DFT results

When GaSO₃Cl₂F (space group P-1, #2) is calculated with r2SCAN+rVV10, the formation energy from the elements is -1.54 eV atom⁻¹.
We ran r2SCAN+U on FeGa2(PO4)3 (space group Cmcm) and found that its formation energy from the elements is -2.32 eV atom⁻¹.
We ran r²SCAN on trirutile ZnTa₂O₆ and found that its formation energy from the elements is -2.79 eV atom⁻¹.
When CuHf₄S₈ (space group F-43m, #216) is calculated with r2SCAN+rVV10, the formation energy from the elements is -1.66 eV atom⁻¹.
When Ca₃WO₆ (space group Pc, #7) is calculated with r2SCAN+U, the formation energy from the elements is -3.04 eV atom⁻¹. Experiment gives Ca3WO6 (P21/c) a formation enthalpy of -2933 kJ/mol (298 K).
When Ti₂PoO₆ (space group Pbcn, #60) is calculated with HSE06, the formation energy from the elements is -2.43 eV atom⁻¹.
We ran r²SCAN on MoOs₃Si₄ (space group R3, #146) and found that its formation energy from the elements is -0.35 eV atom⁻¹.
We ran r²SCAN on K₇WMo₇O₂₄ (space group R3m, #160) and found that its formation energy from the elements is -2.24 eV atom⁻¹.
When SrGe3Se4 (space group R3m) is calculated with B3LYP, the formation energy from the elements is -0.76 eV atom⁻¹.
We ran r²SCAN on TaMoCN (space group Cm, #8) and found that its formation energy from the elements is -0.70 eV atom⁻¹.
When AcB₄ (space group P4/mbm, #127) is calculated with r²SCAN, the formation energy from the elements is -0.48 eV atom⁻¹.
We ran r2SCAN+U on Mg19CoO20 (space group P4/mmm) and found that its formation energy from the elements is -2.96 eV atom⁻¹.
When Cu₃InS₄ (space group I-42m, #121) is calculated with r²SCAN, the formation energy from the elements is -0.47 eV atom⁻¹.
When Mg₃GeSe₄ (space group P4/nmm, #129) is calculated with r2SCAN+rVV10, the formation energy from the elements is -1.13 eV atom⁻¹.
When YRuIrSn (space group F-43m, #216) is calculated with GGA-PBEsol, the formation energy from the elements is -0.48 eV atom⁻¹.
When LiSc₅Zr₃N₉ (space group Fmm2, #42) is calculated with r²SCAN, the formation energy from the elements is -2.00 eV atom⁻¹.
We ran r2SCAN+U on Li₇V₂O₆F₃ (space group C2/m, #12) and found that its formation energy from the elements is -2.70 eV atom⁻¹.
When Ni₃ZnAl₂ (space group P4/mmm, #123) is calculated with r²SCAN, the formation energy from the elements is -0.54 eV atom⁻¹.
When perovskite KCuF₃ (space group I4/mcm, #140) is calculated with r²SCAN, the formation energy from the elements is -2.39 eV atom⁻¹.
When FeNiBe₂ (space group P4/mmm, #123) is calculated with r²SCAN, the formation energy from the elements is -0.28 eV atom⁻¹.
When α′-Ag₃In (space group Pm-3m, #221) is calculated with r2SCAN+rVV10, the formation energy from the elements is -0.05 eV atom⁻¹.
We ran r²SCAN on LiPd2Cu2 (space group I4/mmm) and found that its formation energy from the elements is -0.21 eV atom⁻¹.
When ordered KTl₂LaSe₀.₂₅S₂.₇₅ (space group Pm, #6) is calculated with r2SCAN+rVV10, the formation energy from the elements is -1.41 eV atom⁻¹.
We ran r2SCAN+rVV10 on Na2WO4 (space group Fd-3m) and found that its formation energy from the elements is -2.36 eV atom⁻¹. Experimentally, Na2WO4 (Fd-3m) has a formation enthalpy of -1545 kJ/mol (reaction calorimetry).
When FeCo₂B₃ (space group Cmcm, #63) is calculated with r²SCAN, the formation energy from the elements is -0.24 eV atom⁻¹.
When Nb₃WO₅ (space group Amm2, #38) is calculated with r²SCAN, the formation energy from the elements is -2.13 eV atom⁻¹.
When NaAgCu2O4 (space group C2/m) is calculated with HSE06, the formation energy from the elements is -0.61 eV atom⁻¹.
When Os2IrSi4 (space group I41/a) is calculated with r²SCAN, the formation energy from the elements is -0.38 eV atom⁻¹.
When LiMoO₃ (space group Cc, #9) is calculated with r2SCAN+U, the formation energy from the elements is -2.09 eV atom⁻¹.
We ran r²SCAN on HoNb₃O₆ (space group Cm, #8) (spin-restricted) and found that its formation energy from the elements is -2.99 eV atom⁻¹.
When BiGeTe₄ (space group P-3m1, #164) is calculated with r²SCAN, the formation energy from the elements is -0.09 eV atom⁻¹.
When Gd₂W₄O₁₅ (space group P2₁/c, #14) is calculated with r²SCAN, the formation energy from the elements is -2.71 eV atom⁻¹.